DFT results

| Crystal | Space group | Functional | Result | expt. |
|---|---|---|---|---|
| Fe2NiAl | F-43m | DFT (PBE) | density ρ 6.94 g/cm3; signed distance to the hull of all other phases (positive above) 44 meV per atom; cohesive energy 4.79 eV/atom; density of states at the Fermi level 0.49 per eV per atom | - |
| monoclinic LiLaMo2O8 | C2 | r2SCAN meta-GGA | calculated minimum direct energy gap 3.94 eV | - |
| LaPdBi | F-43m | r2SCAN meta-GGA | volume per atom 28 Å^3/atom | - |
| rhombohedral ordered Rb0.5Li0.5YS2 | R-3m | r2SCAN+rVV10 | net magnetization 0.0 μ_B/atom | - |
| hexagonal LaPt3Ge2 | P6/mmm | r2SCAN meta-GGA | calculated band gap 0.0 eV | - |
| tetragonal Li4FeO5 | I4/m | r2SCAN+U | density ρ 3.29 g/cm3; signed distance to the hull of all other phases (positive above) 113 meV per atom; density of states at the Fermi level 0.27 per eV per atom | - |
| monoclinic Na3FeF6 | - | r2SCAN meta-GGA | density ρ 3.22 g/cm3; signed distance to the hull of all other phases (positive above) -30 meV per atom; cohesive energy 4.20 eV/atom | - |
| orthorhombic Mo2IrB2 | Pnnm | DFT (PBE) | volume per atom 11 Å^3/atom | volume 11.20 Å³/atom (diffraction) |